Calculations on Ag2HfCl6 in R-3 with DFT-LDA yield an elastic stiffness constant C33 of 50.45 GPa, an elastic stiffness constant C44 of 9.65 GPa, a ν (Hill average) of 0.359, a longitudinal wave speed c_L in a polycrystal of 3.075 km s⁻¹, an isotropic aggregate V_S of 1.440 km s⁻¹ and a θ_D^el of 172.4 K.
Calculations on NaTlMnH6 in #216 with GGA-PBEsol (remark: not the ground state) yield a highest spin magnetic moment among all atomic sites of 2.878 μ_B.
With rSCAN, we obtain for CoAg in #166 (non-spin-polarized) (remark: doubtful: it includes the strain energy of another functional's geometry) a relative energy (reference: run with ferromagnetic initial moments) of 744.3 meV per Co atom.
With GGA-PBEsol, we obtain for Sc4FeZn3 in #123 (remark: without LO-TO splitting) a highest-frequency Γ mode without LO–TO splitting of 295 cm⁻¹.
Calculations on Ru2CoCu5 in #156 with DFT-LDA (remark: doubtful: it includes the strain energy of another functional's geometry) yield a formation energy from the elements of 0.20 eV/atom.
Experimentally, MgZnO2 (alloy, P63mc) has a band gap of 4.5 eV (film). Calculations on MgZnO2 in R-3m with r2SCAN+D3(BJ) yield a computed lowest direct band-gap energy E_dir of 3.703 eV.
Calculations on IrAsTe in #29 (-0.75% [010] uniaxial strain) with r²SCAN yield an electron effective mass of 0.81 m0.
Calculations on Rb2CaMgSb2 in #115 (+0.5% [001] uniaxial strain) with HSE yield a lattice parameter along the a axis of 5.112 angstrom, a c lattice constant of 8.640 angstrom, a D_calc of 3.522 g/cc, a mean NN distance of 3.332 angstrom, a minimum distance from Mg to its nearest neighbors of 3.065 angstrom and a distance from magnesium to the furthest atom in its first coordination sphere of 3.065 angstrom.
With optPBE-vdW, we obtain for Cu2ScInS4 in #17 an electron effective mass of 0.31 m0.
With HSE, we obtain for MgAl2O4 in #160 (uniaxial ε_[11-20] = -3.6%, ε_⊥ = 0) a mean NN distance of 1.874 angstrom, a minimum distance from Al to its nearest neighbors of 1.781 angstrom and a distance from aluminum to the furthest atom in its first coordination sphere of 2.021 angstrom.
Calculations on Rh4NiAl5 in #123 with GGA-PBEsol yield an elastic stiffness constant C33 of 272.4 GPa, an elastic stiffness constant C44 of 123.4 GPa, a ν (Hill average) of 0.297, a longitudinal wave speed c_L in a polycrystal of 6.519 km s⁻¹, an isotropic aggregate V_S of 3.500 km s⁻¹ and a θ_D^el of 496.6 K.
Calculations on Ba4Zn2PNAs2 in #6 (-1.5% biaxial strain in (001), no Poisson relaxation) with r2SCAN50 yield a computed lowest direct band-gap energy E_dir of 3.291 eV.
With SOGGA, we obtain for Zr10CrW in P-1 an average DOS within approximately ±0.4 eV of the Fermi level of 1.402 states/eV per atom.
Calculations on C6H5BrN2 in P-1 with r2SCAN+D4 yield a mean atomic volume of 12.3 Å³ per atom.
With DFT-LDA, we obtain for W3S4Se2 in #156 a computed lowest direct band-gap energy E_dir of 0.977 eV.
Calculations on C4H7I2NSe2 in Cc with GGA-PBEsol yield a formation energy from the elements of -0.11 eV/atom.
Calculations on CuBi2PbO6 in R3 with PBEsol+DMFT yield a maximum dynamically screened moment of a d shell in the paramagnetic state of 0.859 μ_B and a highest instantaneous on-site magnetic moment of the d electrons of 0.965 μ_B.
With HSE06+D3(BJ), we obtain for VSn4Te10 in #164 (-1% [11-20] uniaxial strain) a mean atomic volume of 28.2 Å³ per atom.
Calculations on FePt2Zn in P4/mmm with GGA-PBEsol yield a net magnetic moment μ of 0.86 μB/atom.
With PET-OMat-S (machine-learned potential), we obtain for La4GeP2Se in #2 a formation energy from the elements of -1.52 eV/atom.
With GGA-PBEsol, we obtain for La2FeHgO6 in #146 (R3-ordered, unlike-pair fraction 43%) a formation energy from the elements of -2.11 eV/atom.
With r²SCAN, we obtain for YSn3 in #221 (in the USn3 lattice) an average DOS within approximately ±0.2 eV of the Fermi level of 0.518 states/eV per atom, an average v_F of 7.820 10⁵ m/s, a modulus of rigidity (Hill average) of 19.29 GPa, an aggregate Young's modulus Y (VRH) of 52.76 GPa, an elastic stiffness constant C11 of 79.37 GPa and an elastic stiffness constant C12 of 60.05 GPa.
With GAM, we obtain for Nb2Fe3Co in P63/mmc (at 8 GPa) (remark: doubtful) a mean atomic volume of 13.2 Å³ per atom.
In the lab, unstrained Hf3S5Se (alloy, P-3m1) shows a band gap of 1.73 eV (300 K, optical absorption edge). With r2SCAN+D3(BJ), we obtain for Hf3S5Se in #8 ([010]–[100] shear strain: +1.5%) a computed lowest direct band-gap energy E_dir of 1.379 eV.